Measurements on unstrained ScAlO3 (Pnma) find a volume of 9.30 Å³/atom (283 K, diffraction). According to PET-MAD-S 1.6+D3(BJ) (machine-learned potential), ScAlO3 in R3 (-0.5% isotropic strain within the (0001) plane) has a V/N of 9.9 Å^3/atom.
At the GGA-PBEsol level, corundum-type Mg4Ta2O9 in P-3c1 (+1.5% biaxial strain in the (11-20) plane) shows an elastic strain energy of 3.776 meV per atom and a mean in-plane stress σ_∥ (positive = tensile) of 4.125 GPa.
At the GGA-PBEsol level, Ag7In5 in Imm2 (under uniaxial strain of +2.4% in the [100] direction) shows a lattice parameter a of 3.219 Å, a b lattice parameter of 27.63 Å, a unit-cell parameter c of 5.192 Å, a crystal density of 9.558 g/cm3, an average nearest-neighbor distance of 2.881 Å and a minimum first-shell coordination distance d_min of Ag of 2.867 Å.
According to SevenNet-l3i5 (machine-learned potential), Nb2Al3C4 in P6_3/mmc has a ΔE_f of -0.32 eV atom⁻¹.
According to GGA-PBEsol, ordered In0.5Ga0.5As0.5P0.5 in Cm has a crystal density of 5.018 g/cm3, an average nearest-neighbor distance of 2.439 Å, a lattice parameter a of 13.57 Å, a b lattice parameter of 4.075 Å, a unit-cell parameter c of 7.062 Å and a conventional unit cell angle β of 99.98 °.
As measured, Fe (Im-3m) has a Debye temperature of 470 K (α). At the r²SCAN level, bcc Fe in Im-3m shows a Debye temperature derived from elastic moduli of 421.5 K.
According to DFT-LDA, ordered In0.25Ga0.5Al0.25P in Pm has a computed E_g^dir of 1.456 eV.
According to PET-OMat-S (machine-learned potential), ZnNiCo4S8 in F-43m has a modulus of rigidity (Hill average) of 37.24 GPa, a VRH Young's modulus of 100.2 GPa, a C11 of 158.4 GPa, a C12 of 82.52 GPa and a C44 of 36.79 GPa.
According to GGA-PBEsol, ZrFe2C in Fm-3m has a ΔE_f of 0.71 eV atom⁻¹.
At the PET-OMat-S (machine-learned potential) level, ordered Mg0.5Cd0.5Se0.25Te0.75 in Pmmm shows a ΔE_f of -0.60 eV atom⁻¹.
According to GGA-PBE, an isolated sheet of HfSnS4 has a conduction band minimum below the vacuum level of 6.25 eV.
At the r²SCAN level, Ba2TiSnO6 in P4/mmm (-1.6% isotropic strain within the (100) plane) (remark: doubtful) shows a CBM effective mass of 0.72 m0.
In experiments on unstrained GaSe (P63/mmc), the smallest direct gap is 1.97 eV (powder, diffuse reflectance). According to GW (G0W0@PBE), β-GaSe (+3.38% [1-100]/[0001] shear strain) has a computed E_g^dir of 1.779 eV.
At the rSCAN level, LaLuO3 in P3m1 (at the lattice parameters of LaScO3) (remark: doubtful) shows a hole conductivity effective mass (directional harmonic mean) of 1.143 m0.
At the r²SCAN level, Ti2Al3C4 in P63/mmc (remark: doubtful: it includes the strain energy of another functional's geometry) shows a ΔE_f of -0.58 eV atom⁻¹.
At the PET-MAD-S 1.6 (machine-learned potential) level, Sc2AlN3 in P-3m1 shows a V/N of 10.3 Å^3/atom.
According to r²SCAN, Ti2CGe MAX phase (under uniaxial strain of +2% in the [0001] direction) (remark: doubtful) has a DOS near E_F (about ±0.2 eV) of 0.396 states/eV per atom.
According to r²SCAN+rVV10, Zr2PtNiGe2 in P-4m2 (at the lattice parameters of Ti2PtNiGe2) has a CBM effective mass of 0.75 m0.
According to DFT-LDA, WMoO6 in P4/mmm (at 12 GPa) has a DOS near E_F (about ±0.2 eV) of 0.066 states/eV per atom.
At the PET-OMAD-S (machine-learned potential) level, ordered Sc0.5Al0.5YN2 in Cmmm shows a V/N of 12.4 Å^3/atom.
According to PET-MAD-S 1.6 (machine-learned potential), cubic La2O3 (+2.4% isotropic strain within the (111) plane) has an elastic strain energy of 10.43 meV per atom and a mean in-plane stress σ_∥ (positive = tensile) of 3.723 GPa.
According to GGA-PBE, TiMo3Fe8 in P3m1 (remark: doubtful: it includes the strain energy of another functional's geometry) has a ΔE_f of 0.01 eV atom⁻¹.
At the PBE+U level, Li2Ag3FeF8 in R-3m shows a maximum local spin moment of 4.430 μB.
At the PBE+U level, KMn2Se2O10 in C2/m shows a ΔE_f of -1.51 eV atom⁻¹.
At the SevenNet-0 (machine-learned potential) level, Zn3S2Te in P3m1 shows a modulus of rigidity (Hill average) of 20.18 GPa, a VRH Young's modulus of 54.49 GPa, a C11 of 91.19 GPa, a C12 of 47.71 GPa, a C13 of 41.46 GPa and a C33 of 102.3 GPa.
At the GGA-PBE level, ordered Cd0.25Hg0.25Zn0.5S in P3m1 (-1% isotropic strain within the (0001) plane) shows an ε_zz (z normal to the (0001) plane) of 0.692 %.
At the GGA-PBE level, MnHg2Te3 in Cm (+4.5% [010]/[001] shear strain) shows a magnetization M of 0.00 μ_B/atom.
At the rev-vdW-DF2 level, InB3N2P2 in P-6m2 shows a V/N of 15.2 Å^3/atom.
According to GGA-PBE, Ga7P6As in Imm2 (under uniaxial strain of -1% in the [100] direction) has a lattice parameter a of 3.879 Å, a b lattice parameter of 27.42 Å, a unit-cell parameter c of 5.556 Å, a crystal density of 4.208 g/cm3, an average nearest-neighbor distance of 2.386 Å and a minimum first-shell coordination distance d_min of Ga of 2.378 Å.
At the GGA-PBE level, Ag11CuSn4 in Amm2 shows a lattice parameter a of 4.799 Å, a b lattice parameter of 12.03 Å, a unit-cell parameter c of 10.55 Å, a crystal density of 9.397 g/cm3, an average nearest-neighbor distance of 2.946 Å and a minimum first-shell coordination distance d_min of Sn of 2.946 Å.
At the GFN1-xTB (tight binding) level, 4H-GeC in P6_3mc (+2% isotropic strain within the (0001) plane) shows a computed E_g^dir of 2.667 eV.
According to GGA-PBEsol, HfGe4SiN8 in C2/m (-0.75% uniaxial strain along [001]) has a CBM effective mass of 0.23 m0.